DFT results

1. tetragonal Hf3ZrO8 (P-4m2), (100) plane strained biaxially by +1%: r2SCAN meta-GGA atomic volume 11.2 A^3/atom
2. tetragonal SiPb (I-4m2): DFT (PBE) atomic volume 24.7 A^3/atom
3. 4H diamond (carbon) (P63/mmc): LAK atomic volume 5.7 A^3/atom [expt.: C (Fd-3m): volume 5.67 Å³/atom (313 K, diffraction)]
4. B1 zirconium(III) nitride: DFT (PBEsol) D(E) averaged from about 0.2 eV below to about 0.2 eV above E_F 0.330 states/eV per atom, average electron speed at the Fermi level 10.26 10⁵ m/s, G_H 163.6 GPa, isotropic Young's modulus in the Voigt–Reuss–Hill (VRH) scheme 408.3 GPa, stiffness matrix element C11 588.4 GPa, stiffness matrix element C12 110.8 GPa [expt.: shear modulus 157 GPa (cubic rocksalt), Young's modulus 510 GPa (fcc), C11 471 GPa (rock salt), C12 88 GPa (rock salt)]
5. monoclinic Ta3WC2N2 (Cm): DFT (PBEsol) D(E) averaged from about 0.2 eV below to about 0.2 eV above E_F 0.390 states/eV per atom
6. orthorhombic WMo2Si6 (C222): DFT (PBE) (remark: doubtful: it includes the strain energy of another functional's geometry) heat of formation -0.40 eV atom⁻¹
7. monoclinic Si4GeSn3 (Cm): r2SCAN meta-GGA unit-cell edge length a 13.94 Å, lattice parameter b 4.138 Å, c 7.201 Å, volumetric mass density 4.390 g/cm3, mean distance to the closest neighbouring atom 2.498 Å, ∠(a, c) of the conventional cell 99.84 degrees
8. triclinic TeSe5 (P1): MS2 (remark: doubtful: it includes the strain energy of another functional's geometry) E − E(C2 order, 33% unlike pairs) -5.529 meV/atom
9. rhombohedral GeSnBr2I2 (R3m), uniaxial strain ε = -1.2% along [1-100]: rev-vdW-DF2 average electron effective mass 0.35 m0
10. tetragonal ZrNbCN (P4/mmm): rev-vdW-DF2 bulk modulus K 270 GPa
11. WSMoO9 (P2/m): DFT (PBEsol) average distance from the S site to its 6 nearest neighbors 1.687 Å
12. monoclinic Ru3Sb4 (C2/m): PET-OMAD-S (machine-learned potential) lowest zone-center optical phonon frequency (negative if imaginary) 79.29 cm⁻¹
13. hexagonal Cu3PAs (P-6m2): PET-OMAD-S (machine-learned potential) atomic volume 16.7 A^3/atom
14. Ca4SeTe3 (P-4m2): PBE+D3 atomic volume 36.4 A^3/atom
15. CdI2-type hafnium(IV) selenide: TPSS calculated bandgap 0.31 eV [expt.: band gap 1.13 eV]
16. tetragonal tantalum disilicide (I4/mmm): DFT (PBEsol) atomic volume 14.4 A^3/atom [expt.: TaSi2 (P6422): volume 14.47 Å³/atom (diffraction)]
17. LiZnP (F-43m): SCAN harmonic mean of the directional hole effective masses 0.242 m0
18. MgZn2O3 (Cmc21), +1.6% uniaxial strain along [010], other dimensions held: GLLB-SC calculated bandgap 3.21 eV [expt.: MgZn2O3 (alloy, P63mc): band gap 3.99 eV (film, optical transmission)]
19. B2 VRu: r2SCAN meta-GGA D(E) averaged from about 0.2 eV below to about 0.2 eV above E_F 1.528 states/eV per atom
20. Nb8C3N5 (Amm2), +0.75% uniaxial strain along [010]: DFT (PBEsol) unit-cell edge length a 2.967 Å, lattice parameter b 11.47 Å, c 10.26 Å, volumetric mass density 8.081 g/cm3, mean distance to the closest neighbouring atom 2.224 Å, smallest first-neighbour distance of niobium 2.219 Å
21. trigonal GaAlNAs (P3m1), (0001) plane strained biaxially by -1%: PBE+D3 atomic volume 16.5 A^3/atom
22. tetragonal LaAuCoGe2 (I-4m2): DFT-LDA magnetic moment per atom 0.25 μ_B/atom
23. tetragonal BST 50/50 (P4/mmm): DFT (PBEsol) (remark: doubtful: it includes the strain energy of another functional's geometry) heat of formation -3.25 eV atom⁻¹
24. monoclinic HfPtS4 (P2/m), (001) plane strained biaxially by +1.6%: LDA (VWN) calculated minimum direct band gap 0.828 eV